Calculated properties

PBEsol predicts that HfRuSe4 (space group P4/mmm) has a mass density of 8.195 g/cm3, a nearest-neighbor distance averaged over all atoms of 2.660 Å, an a of 4.382 Å, a c lattice constant of 6.283 Å and a mean distance d$_{avg}$ of the 4 nearest atoms from the Ru site of 2.641 Å.
rSCAN gives In2 Mg1 O4 (space group I4/mmm) an electronic density of states near the Fermi level (within about 0.2 eV) of 0.066 states/eV per atom.
PBE predicts that Pb2AlNbO6 (space group P4/mmm) (on the lattice of Pb2RuNbO6) has a nearest-neighbor distance averaged over all atoms of 2.144 Å and a mean distance d$_{avg}$ of the 6 nearest atoms from the Al site of 2.016 Å.
Stillinger-Weber (force field) predicts that ordered Hg$_{0.5}$Zn$_{0.5}$S (space group P3m1) has a V/N of 22 Å3/atom.
PBEsol gives a 2D form of Se1 Te1 Ti1 a CBM depth below vacuum of 5.3 eV.
PBE+U gives F6 Li1 Mn1 Rb1 (space group Imma) an enthalpy of formation of -2.8 eV/atom.
SevenNet-0+D3(BJ) (machine-learned potential) predicts that alpha-quartz SiO$_{2}$ (+2.4% uniaxial strain along [0001]) has a strain energy per atom of 2.097 meV atom⁻¹ and an axial stress under uniaxial loading (tensile positive) of 2.226 GPa.
MACE-MPA-0 (machine-learned potential) gives Hg2SSe (space group P-4m2) (-0.5% biaxial strain in the (001) plane) a V/N of 29 Å3/atom.
r2SCAN predicts that ordered Hf$_{0.4}$Zr$_{0.6}$O$_{2}$ (space group C2/m) has an enthalpy of formation of -3.8 eV/atom.
rev-vdW-DF2 gives ordered Al$_{0.5}$In$_{0.5}$N (space group R$\bar{3}$m) (remark: doubtful) an electron band mass of 0.16 m_0.
PET-OMat-S (machine-learned potential) gives Sn5GeSi4 (space group Imm2) a bulk elastic modulus of 50 GPa.
r2SCAN gives SrBaRu2O6 (space group Fm-3m) an electronic density of states near the Fermi level (within about 0.2 eV) of 0.260 states/eV per atom and a spin polarization near the Fermi level of -54.98 %.
HSE06@PBE gives B-Ta$_{2}$O$_{5}$ (+2.25% biaxial strain in the (010) plane) a theoretical E$_{gap}$ of 4.8 eV. As measured, unstrained Ta2O5 (phase not stated) has a band gap of 3.85 eV (crystalline).
EAM (force field) predicts that Fe4 Ni1 (space group Fmmm) (-1.5% biaxial strain in the (001) plane) has a V/N of 11 Å3/atom.
PBE gives HfZrO4 (space group C2/m) a V/N of 11 Å3/atom.
MACE-MPA-0 (machine-learned potential) gives Cr1 Ge1 Se1 Te1 (space group R3m) a V/N of 24 Å3/atom.
MACE-MPA-0 (machine-learned potential) gives Mn1 Ni1 (space group P$\bar{6}$m2) a V/N of 11 Å3/atom. Measurements on Mn1 Ni1 (P4/mmm) find a volume of 11.89 Å³/atom (diffraction).
HSE06@PBE predicts that SnSi3O8 (space group Cmmm) has a theoretical E$_{gap}$ of 5.4 eV.
LDA gives Bi1 Cd1 K1 (space group P4/nmm) a bulk elastic modulus of 28 GPa.
LAK gives ordered Sn$_{0.75}$Si$_{0.25}$O$_{2}$ (space group P2/m) (remark: doubtful: it includes the strain energy of another functional's geometry) an enthalpy of formation of -2.1 eV/atom.
PET-MAD-S 1.6 (machine-learned potential) predicts that Au1 Na1 Se1 (space group P6$_{3}$/mmc) has an enthalpy of formation of -0.6 eV/atom.
PBEsol predicts that ordered Sn$_{0.5}$Si$_{0.5}$O$_{2}$ (space group F$\bar{4}$3m) has a lowest Γ-point phonon frequency excluding acoustic modes (imaginary reported as negative) of -117.5 cm-1 and an average high-frequency dielectric constant of 2.234.
PBEsol gives lithium niobite (LiNbO$_{2}$) (-1.2% uniaxial strain along [0001]) an electron band mass of 1.59 m_0.
CHGNet 0.3.0 (machine-learned potential) gives Hf1 O8 Si1 Ti1 Zr1 (space group I$\bar{4}$m2) (+0.8% biaxial strain in the (001) plane) a strain energy per atom of 1.397 meV atom⁻¹ and an average in-plane stress (tensile positive) of 2.312 GPa.